With SCAN, we obtain for Al3NAs2 (space group P3m1) a volume of 18.3 Å³/atom.

With PBE+D3(BJ), we obtain for pyrite-type SiP2 a volume of 15.2 Å³/atom. In experiments on it, the volume is 15.36 Å³/atom (diffraction).

Calculations on ordered Hf0.25Zr0.5Ti0.25O2 (space group P-4m2) (under 4 GPa) with DFT (r2SCAN) yield a volume of 10.7 Å³/atom.

Calculations on V2O3 (space group R-3m) with DFT-PBEsol yield a volume of 18.2 Å³/atom. In experiments on V2O3 (R-3c), the volume is 9.88 Å³/atom (diffraction).

With DFT-PBEsol, we obtain for B1 SrO (+2% uniaxial deformation along [001]) a volume of 17.1 Å³/atom. In experiments on unstrained SrO (Fm-3m), the volume is 17.18 Å³/atom (diffraction).

Calculations on ZrVC2 (space group P4/mmm) ((001)-plane biaxial strain: +3%) with DFT (r2SCAN) yield a volume of 11.6 Å³/atom.

Calculations on GeSiO4 (space group C2221) (+2% uniaxial strain along [001]) with PET-OMAD-S (machine-learned potential) yield a volume of 14.9 Å³/atom.

Calculations on Pb4SnSe5 (space group I4/mmm) (+1.6% uniaxial deformation along [001]) with DFT-PBE yield a volume of 30.0 Å³/atom.